Computed values

crystal	symmetry	system	theory	remark	highest phonon wavenumber at q = 0 (without LO–TO splitting) [1/cm]	experimental value
CdSiBi$_{2}$	I-42d, #122	+1% uniaxial deformation along [100]	PET-OMat-S (machine-learned potential)	without LO-TO splitting	279	-
Hf3CN2	Immm	-	PET-OMat-S (machine-learned potential)	without LO-TO splitting	603	-
antifluorite Li$_{2}$O	-	ε = +4.5% along [001], all other strain components zero	r2SCAN+D4	without LO-TO splitting	547	unstrained Li2O (antifluorite, Fm-3m): highest zone-centre phonon 520 cm⁻¹ (powder, Raman spectroscopy)
rutile SnO2	P42/mnm	+1.5% biaxial strain in the (100) plane, other dimensions held	PBEsol+D3(BJ)-ATM+SOC	without LO-TO splitting	712	unstrained SnO2 (rutile, P42/mnm): highest zone-centre phonon 782 cm⁻¹ (single crystal, B2g, Raman active)
Mg$_{2}$Zn$_{2}$STe$_{3}$	Cm, #8	-	GGA-PBEsol	without LO-TO splitting	340	-
Ba$_{2}$ScO$_{3}$Cl	P4/nmm, #129	-	r2SCAN+D3(BJ)	without LO-TO splitting	627	-
Mg$_{2}$ZnPb$_{3}$Se$_{3}$Te$_{3}$	Cm, #8	using the Mg$_{2}$ZnCd$_{3}$Se$_{3}$Te$_{3}$ cell parameters	r²SCAN	without LO-TO splitting	180	-
Mg$_{3}$Te$_{2}$Cl$_{2}$	I2$_{1}$3, #199	-	PBEsol+D3	without LO-TO splitting	344	-
In$_{2}$GaN$_{3}$	P-3m1, #164	at a pressure of 15 GPa	r²SCAN	without LO-TO splitting	643	-
CoMn	Pm-3m, #221	-	MACE-MPA-0 (machine-learned potential)	without LO-TO splitting	212	-
Ge$_{3}$STe$_{5}$	P3m1, #156	using the Zr$_{3}$STe$_{5}$ cell parameters	r2SCAN+rVV10	without LO-TO splitting	254	-
Ni$_{4}$InGe$_{3}$	Im-3m, #229	-	r²SCAN	without LO-TO splitting	242	-
TiMoSSe$_{3}$	P3m1, #156	under biaxial strain of +1.6% in the (0001) plane	r2SCAN+D3(BJ)	without LO-TO splitting	377	-
Sc$_{2}$Co$_{3}$Ga	R-3m, #166	-	GGA-PBEsol	without LO-TO splitting	351	-
ZnCd$_{3}$SSe$_{2}$Te	Cm, #8	+1% uniaxial deformation along [010]	HSE	without LO-TO splitting	263	-
LuCu4In	F-43m	+2.4% biaxial strain in the (001) plane	GGA-PBEsol	without LO-TO splitting	275	-
InAl$_{5}$P$_{4}$Sb$_{2}$	P3m1, #156	-	PET-MAD-S 1.6 (machine-learned potential)	without LO-TO splitting	442	-
Cs$_{2}$Pb$_{2}$BrCl$_{5}$	Cm, #8	-	GGA-PBEsol	without LO-TO splitting	224	-
SrAg$_{5}$	F-43m, #216	at a pressure of 0.5 GPa	GGA-PBEsol	without LO-TO splitting	233	-
ZrPt$_{2}$Ni	P4/mmm, #123	-	r²SCAN	without LO-TO splitting	198	-
CaScTaIr$_{2}$	I-4m2, #119	-	GGA-PBEsol	without LO-TO splitting	285	-
Y$_{4}$Se$_{3}$SCl$_{4}$	Fmm2, #42	sheared by +1.5% between the [100] and [001] axes	HSE06+D3(BJ)	without LO-TO splitting	291	-
antiperovskite Ca$_{3}$SnO	-	-	r²SCAN	without LO-TO splitting	298	-
Rb$_{5}$HBr$_{3}$F	Cm, #8	-	HSE	without LO-TO splitting	523	-
NbRh2Zn	I4/mmm	-	HSE	without LO-TO splitting	218	-
PtSe	R3m, #160	under biaxial strain of +3% in the (0001) plane	PET-OMAD-S (machine-learned potential)	without LO-TO splitting	209	-
MgZn$_{3}$TeSe$_{3}$	Pm, #6	-	GGA-PBEsol	without LO-TO splitting	301	-
RbTlSb2S4	C2	-	GGA-PBEsol	without LO-TO splitting	320	-
CrCuTe4	P2/m	+1.5% biaxial strain in the (100) plane	MACE-MPA-0 (machine-learned potential)	without LO-TO splitting	201	-
BiSbO$_{3}$	Pna2$_{1}$, #33	ε = +3% along [100], all other strain components zero	r²SCAN	without LO-TO splitting	670	-
MgAs$_{2}$O$_{6}$	C2/m, #12	using the MgV$_{2}$O$_{6}$ cell parameters	GGA-PBEsol	without LO-TO splitting	931	-
InSc$_{3}$O$_{6}$	R-3, #148	-	GGA-PBEsol	without LO-TO splitting	629	-